Simulation summary

PET-OMat-S (machine-learned potential) gives SnPb4Ge5 [Imm2] a bulk modulus B of 38 GPa.
DFT-PBEsol predicts that MnCo3 [R-3m] (-1.5% biaxial strain in the (0001) plane, other dimensions held) has a mean NN distance of 2.392 angstrom, a minimum first-shell coordination distance d_min of Co of 2.392 angstrom and a maximum first-shell bond length around cobalt of 2.436 angstrom.
DFT-PBEsol gives DyNi2Si2 [I4/mmm] a magnetization M of 0.98 μB per atom.
PET-OMAD-S (machine-learned potential) gives Hf2ZrNbN4 (hafnium zirconium niobium nitride) [Cmmm, #65] (-1.5% uniaxial deformation along [001]) an elastic strain energy of 2.317 meV/atom and a uniaxial stress (+ tensile, − compressive) of -4.521 GPa.
DFT-PBE gives KMgLaTeO6 [F-43m, #216] a wavenumber of the lowest-lying optical phonon at the Brillouin zone centre (negative if imaginary) of -173.3 cm^-1.
In experiments on NaF (Fm-3m), the highest zone-centre phonon is 250.5 cm⁻¹. DFT-PBE gives rock-salt NaF [Fm-3m] (remark: without LO-TO splitting) a highest phonon wavenumber at q = 0 (without LO–TO splitting) of 237 cm^-1.
revPBE gives B2 NiMn [Pm-3m, #221] (at 16 GPa) a magnetization M of 2.12 μB per atom.
When MoSe2 (3-layer polytype, R3m) is measured, the optical gap is 1.4 eV (nanostructure, 2 layers, 4 K, photoluminescence). GFN1-xTB (tight binding) predicts that 3R-MoSe2 ((0001)-plane biaxial strain: +0.5%) (remark: doubtful: it relaxed to a cell whose proportions differ from the given one's by over 8%) has a calculated E_gap of 0.94 eV.
PBE+U predicts that the Gd-Ru-Al compound GdRu2Al10 [Cmcm, #63] has a formation energy of -0.50 eV atom⁻¹.
revPBE predicts that an ultrathin sheet of SnSb2S2Te2 (in-plane strain: +2%, biaxial) (remark: doubtful: the gap is so narrow that the bands may be inverted) has a conduction-band effective mass of 0.26 m_e.
DFT-r2SCAN predicts that VSnS4 (vanadium tin sulfide) [P3m1, #156] (remark: doubtful: it includes the strain energy of another functional's geometry) has a formation energy of -0.69 eV atom⁻¹.
DFT-PBE gives Pb2TeS [R-3m] (+1.5% biaxial strain in the (0001) plane) (remark: without LO-TO splitting) a highest phonon wavenumber at q = 0 (without LO–TO splitting) of 155 cm^-1.
PBE+D3(BJ) gives MoWS2Se2 [P3m1] a volumetric mass density of 7.497 g/cc, a mean NN distance of 2.448 angstrom, an a-axis lattice constant of 3.213 angstrom, a c lattice constant of 12.44 angstrom and a mean bond length between the W site and its 6 nearest neighbours of 2.471 angstrom.
DFT-PBEsol gives ZnB4Ge [Pmmm] (at 9 GPa) a calculated E_gap of 0.00 eV.
DFT-PBEsol gives Al3PAs2 [P3m1, #156] a conduction-band effective mass of 0.32 m_e.
Experimentally, Na3Sb (P63/mmc) has a band gap of 1.1 eV (hexagonal, n-type photocathode). DFT-PBEsol gives hexagonal Na3Sb a calculated E_gap of 0.36 eV.
DFT-PBEsol gives an ultrathin sheet of BiInTe3 (bismuth indium telluride) (remark: doubtful) an electron affinity χ of 4.12 eV.
DFT-r2SCAN gives Pb3HfSn2O9 [Cmmm] (at 6 GPa) (remark: doubtful) a conduction-band effective mass of 0.31 m_e.
PBE+D3(BJ) predicts that BiGaSeTe2 [R3m, #160] (remark: doubtful: the cell is unstable against strain in DFT) has an elastic stiffness constant C11 of 18.58 GPa, an elastic stiffness constant C12 of 80.12 GPa, an elastic stiffness constant C13 of 24.22 GPa, an elastic stiffness constant C33 of 43.76 GPa and an elastic stiffness constant C44 of -21.13 GPa.
PET-OMAD-S (machine-learned potential) gives Ga3N2As [I-4m2, #119] ((100)-plane biaxial strain: -3%) an elastic strain energy of 13.94 meV/atom and a mean in-plane stress σ∥ (positive = tensile) of -5.335 GPa.
In the lab, GaP (F-43m) shows a formation enthalpy of -102 kJ/mol (cubic). DFT (LDA) gives zinc-blende GaP [F-43m] a formation energy of -0.42 eV atom⁻¹.
MACE-MPA-0 (machine-learned potential) predicts that ordered W0.5Mo0.5 [R3, #146] ((10-10) in-plane biaxial strain of -3.6%, no out-of-plane cell relaxation) has an elastic strain energy of 88.85 meV/atom and a mean in-plane stress σ∥ (positive = tensile) of -28.32 GPa.
SevenNet-0 (machine-learned potential) gives the Zr-Mn-Bi compound Zr3Mn3Bi2 [R32, #155] (remark: without LO-TO splitting) a highest phonon wavenumber at q = 0 (without LO–TO splitting) of 191 cm^-1.
MACE-MPA-0 (machine-learned potential) gives Li2TaSbO6 [P4/m, #83] a GH of 97.40 GPa, a VRH-averaged elastic modulus E of 239.2 GPa, an elastic stiffness constant C11 of 239.2 GPa, an elastic stiffness constant C12 of 114.8 GPa, an elastic stiffness constant C13 of 56.42 GPa and an elastic stiffness constant C33 of 397.1 GPa.
DFT-PBEsol gives the Ni-Cu-Al compound NiCu3Al4 [Pmmm, #47] a maximum first-shell bond length around aluminum of 2.997 angstrom.
Stillinger-Weber (force field) gives ordered ZnS0.5Te0.5 [P3m1, #156] ((11-20)-plane biaxial strain: -1.5%) an elastic strain energy of 5.026 meV/atom and a mean in-plane stress σ∥ (positive = tensile) of -2.203 GPa.
DFT-r2SCAN predicts that ZnSbAsO [P4/nmm, #129] (at 3 GPa) has a volume of 16.5 Å3/atom.
Experimentally, unstrained GeS (alpha-SnS type, Pnma) has a bulk modulus of 40.7 GPa. DFT-r2SCAN gives GeS [Fm-3m, #225] (using the GeSe cell parameters) a bulk modulus B of 41 GPa.
DFT-PBEsol gives ordered Ga0.5Al0.5N [P4/mmm, #123] ((001)-plane biaxial strain: +1.6%) (remark: without LO-TO splitting) a highest phonon wavenumber at q = 0 (without LO–TO splitting) of 660 cm^-1.
DFT (LDA) predicts that Pb3TeO6 [P21/m] has a volume of 16.9 Å3/atom.
DFT-PBEsol predicts that Sc2CoSiN4 [P-6m2, #187] has a D(E) averaged from about 0.2 eV below to about 0.2 eV above EF of 0.807 states/eV per atom and a spin polarisation in the vicinity of the Fermi level of -14.48 %.
EAM (force field) predicts that the Ta-W compound TaW6 [I4/mmm, #139] has a volume of 16.1 Å3/atom.